Simulation summary

BLYP run on GdAlO3 perovskite (Pnma) finished: bulk modulus = 174 GPa; vs experiment: bulk modulus = 203 GPa (perovskite, isotropic aggregate)
vdW-DF-cx run on antifluorite Mg₂Ge (Fm-3m) finished: bulk modulus = 51 GPa; vs experiment: bulk modulus = 54.6 GPa (single crystal, from measured single-crystal elastic constants)
r2SCAN+D3 run on W (Im-3m) finished: bulk modulus = 329 GPa; vs experiment: bulk modulus = 308 GPa (bcc)
rev-vdW-DF2, under hydrostatic pressure run on FeOCl (Pmmn) finished: bulk modulus = 28 GPa; vs experiment: bulk modulus = 45 GPa (FeOCl type, 6 K, XRD equation of state)
PBE0 run on rock-salt BaS (Fm-3m) finished: bulk modulus = 44 GPa; vs experiment: bulk modulus = 55.1 GPa (high-pressure X-ray diffraction)
r2SCAN run on MgAgAs-type ErPdSb finished: bulk modulus = 100 GPa
r2SCAN run on alpha-Li₂O finished: bulk modulus = 85 GPa; vs experiment: bulk modulus = 90 GPa (anti-fluorite)
optB88-vdW, Reuss's bound, as under hydrostatic pressure run on ReB₄ (P6₃/mmc) finished: bulk modulus = 294 GPa
r2SCAN0, Reuss's bound, as under hydrostatic pressure run on otavite (CdCO₃) (R-3c) finished: bulk modulus = 105 GPa; vs experiment: bulk modulus = 97 GPa
BLYP run on fcc Cu finished: bulk modulus = 116 GPa; vs experiment: bulk modulus = 140 GPa (cold-drawn)
AM05 run on rocksalt LaS (Fm-3m) finished: bulk modulus = 88 GPa; vs experiment: bulk modulus = 89 GPa
AM05 run on B2 TiCo (Pm-3m) finished: bulk modulus = 196 GPa; vs experiment: bulk modulus = 154 GPa